Simulation summary

revPBE run on cubic diindium trioxide finished: average volume per atom = 13.9 Å3/atom; vs expt.: volume 12.94 Å³/atom (diffraction)
rev-vdW-DF2 run on monoclinic GeP (C2/m) finished: average volume per atom = 20.9 Å3/atom; vs expt.: volume 20.75 Å³/atom (90 K, diffraction)
PBE+D3 run on α-lithium iodate finished: average volume per atom = 13.1 Å3/atom; vs expt.: volume 13.44 Å³/atom (diffraction)
SCAN run on La₅Si₃ (I4/mcm, #140) finished: average volume per atom = 28.1 Å3/atom; vs expt.: volume 28.05 Å³/atom (diffraction)
vdW-DF3-opt2 run on Mn₃Ta₂O₈ (I4₁/a, #88) finished: average volume per atom = 11.9 Å3/atom; vs expt.: volume 11.81 Å³/atom (100 K, diffraction)
MS2 run on 3R-copper(I) chromite finished: average volume per atom = 10.8 Å3/atom; vs expt.: volume 10.91 Å³/atom (diffraction)
BLYP run on Fe2CoGa (F-43m) finished: average volume per atom = 12.3 Å3/atom; vs expt.: Fe2CoGa (Fm-3m): volume 11.99 Å³/atom (diffraction)
optB88-vdW run on spinel zinc thiochromite (Fd-3m, #227) finished: average volume per atom = 17.9 Å3/atom; vs expt.: volume 17.78 Å³/atom (diffraction)
r²SCAN-L run on KAg₂PS₄ (I-42m, #121) finished: average volume per atom = 22.7 Å3/atom; vs expt.: volume 22.56 Å³/atom (diffraction)
r²SCAN0 run on half-Heusler HfNiSn (F-43m) finished: average volume per atom = 18.4 Å3/atom; vs expt.: volume 18.77 Å³/atom (diffraction)
r²SCANh run on KTA (Pna2₁, #33) finished: average volume per atom = 14.5 Å3/atom; vs expt.: volume 14.56 Å³/atom (diffraction)
BLYP run on Bi₃(TeO₆)(BO₃) (P6₃, #173) finished: average volume per atom = 15.3 Å3/atom; vs expt.: volume 13.97 Å³/atom (293 K, diffraction)
vdW-DF-cx run on antifluorite dimagnesium silicide finished: average volume per atom = 21.3 Å3/atom; vs expt.: volume 21.22 Å³/atom (diffraction)
r²SCAN run on C15 ZrMo₂ finished: average volume per atom = 18.2 Å3/atom; vs expt.: volume 17.92 Å³/atom (diffraction)
revPBE run on C14 zirconium dialuminide (P6₃/mmc, #194) finished: average volume per atom = 18.0 Å3/atom
rev-vdW-DF2 run on HfAu₂ (I4/mmm, #139) finished: average volume per atom = 18.3 Å3/atom
HSE06 run on KOs₂O₆ (Fd-3m, #227) finished: average volume per atom = 14.2 Å3/atom; vs expt.: volume 14.25 Å³/atom (diffraction)
r²SCAN0 run on stannite-type copper cadmium tin selenide finished: average volume per atom = 24.4 Å3/atom; vs expt.: volume 24.26 Å³/atom (diffraction)
optB86b-vdW run on ilmenite-type sodium metabismuthate finished: average volume per atom = 14.6 Å3/atom; vs expt.: volume 14.31 Å³/atom (diffraction)
HSE06 run on yttrium nickel borocarbide (I4/mmm, #139) finished: average volume per atom = 10.6 Å3/atom
AM05 run on pentatitanium trisilicide (P6₃/mcm, #193) finished: average volume per atom = 15.0 Å3/atom; vs expt.: volume 15.57 Å³/atom (diffraction)
r²SCAN+D4 run on Cd₄As₂Br₃ (Pa-3, #205) finished: average volume per atom = 28.2 Å3/atom; vs expt.: volume 27.95 Å³/atom (150 K, diffraction)
BEEF-vdW run on tetraboron carbide (Cm, #8) finished: average volume per atom = 7.3 Å3/atom
SCAN run on Ca3Al2Si3O12 (Ia-3d) finished: average volume per atom = 10.3 Å3/atom; vs expt.: volume 10.37 Å³/atom (100 K, diffraction)
HSE06+D3 run on La₄FeSb₂S₁₀ (Pbcm, #57) finished: average volume per atom = 21.4 Å3/atom; vs expt.: volume 22.43 Å³/atom (293 K, diffraction)
rev-vdW-DF2 run on zinc-blende gallium(III) antimonide (F-43m, #216) finished: average volume per atom = 29.5 Å3/atom
GGA-PBEsol run on GdPdBi (F-43m, #216) finished: average volume per atom = 24.7 Å3/atom
GGA-PBE run on KBOC (R3m, #160) finished: average volume per atom = 13.5 Å3/atom; vs expt.: volume 12.91 Å³/atom (293 K, diffraction)
r²SCAN run on ytterbium dichloride (Pbca, #61) finished: average volume per atom = 24.8 Å3/atom; vs expt.: volume 25.61 Å³/atom (diffraction)
GGA-PBEsol run on Ni₂ZrAl (Fm-3m, #225) finished: average volume per atom = 13.9 Å3/atom
r²SCANh run on Sc5Ge3 (P63/mcm) finished: average volume per atom = 20.1 Å3/atom
vdW-DF2 run on CsDyZnTe3 (Cmcm) finished: average volume per atom = 39.6 Å3/atom; vs expt.: volume 35.46 Å³/atom (153 K, diffraction)